Simulation summary

compound & symmetry & functional & remark & result & expt. \\
\hline
SrCuSn$_{2}$ & Cmcm & r2SCAN & - & hyperbolic bandwidth 0.00 eV; CIELAB chroma 4; CIELAB L* 76; CIELAB red–green component -1; yellowness (b*) 3; smallest principal plasma frequency ħω_p 2.45 eV & - \\
KLiBi$_{2}$ & P4/mmm & PBEsol & - & ρ$_{ph}$(300 K) along the most conductive axis 19.72 uOhm cm; ratio of the largest to the smallest principal resistivity 12.66; ρ$_{ph}$(77 K) from Ziman's resistivity formula 6.79 uOhm cm; phonon-limited temperature coefficient of resistivity α (300 K) 0.337 % per K; Drude transport lifetime τ$_{tr}$ at T = 300 K 3.6 fs; plasma frequency (PBEsol) 6.94 eV & - \\
BaSrPt & R3m & PBEsol & - & ρ$_{ph}$(300 K) along the most conductive axis 29.70 uOhm cm; ratio of the largest to the smallest principal resistivity 1.02; ρ$_{ph}$(77 K) from Ziman's resistivity formula 6.87 uOhm cm; phonon-limited temperature coefficient of resistivity α (300 K) 0.34 % per K; Drude transport lifetime τ$_{tr}$ at T = 300 K 31.1 fs; plasma frequency (PBEsol) 2.29 eV & - \\
Na$_{2}$CdSn & P4/nmm & r2SCAN+rVV10 & - & volume per atom 24 Å^3/atom & Na2CdSn (P63/mmc): volume = 27.25 Å³/atom (diffraction) \\
AcRhH3 & Pm-3m & PBEsol, harmonic & - & lowest non-acoustic phonon frequency at Γ using the PBEsol functional (negative values denote imaginary modes) 97 cm⁻¹; PBEsol maximum zone-center phonon frequency without the nonanalytic term 911 cm⁻¹; PBEsol frequency of the softest cell-doubling mode (negative values denote imaginary modes) 56 cm⁻¹; most negative phonon frequency (PBEsol, 0 if no imaginary modes) 0 cm⁻¹; upper edge of the PBEsol phonon spectrum 912 cm⁻¹; average phonon frequency (PBEsol) 502 cm⁻¹ & - \\
HgTeO$_{4}$ & P2/c & r2SCAN+rVV10 with independent particles and HSE06's gap, at 589 nm & - & birefringence at 589 nm (if below the direct band gap) 0.124; index of refraction at λ = 589 nm (if hν is below the direct bandgap) 2.13 & - \\
LuWC$_{2}$ & R$\bar{3}$m & r2SCAN & - & ΔE$_{f}$ -0.4 eV atom⁻¹ & - \\
Ca4SmO(BO3)3 & Cm & r2SCAN & 4f moments left out & magnetic moment per atom 0.0 μB per atom & - \\
KCo2As2 & I4/mmm & r2SCAN & - & electron-phonon resistivity at 300 K 23 uOhm cm & - \\
Li$_{2}$CdSiO$_{4}$ & Pmn2$_{1}$ & DD-r2SCANH with spin-orbit coupling & - & computed E$_{g}$ 6.4 eV & - \\
LiZrCl4 & P2/m & the Bethe-Salpeter equation (on r2SCAN's bands) & - & BSE binding energy of the lowest singlet exciton 1.622 eV; singlet–triplet exchange splitting of the lowest exciton 467.9 meV & - \\
AuCd & P$\bar{6}$m2 & r2SCAN & - & ΔE$_{f}$ -0.1 eV atom⁻¹ & AuCd (Pm-3m): formation enthalpy = -37.8 kJ/mol \\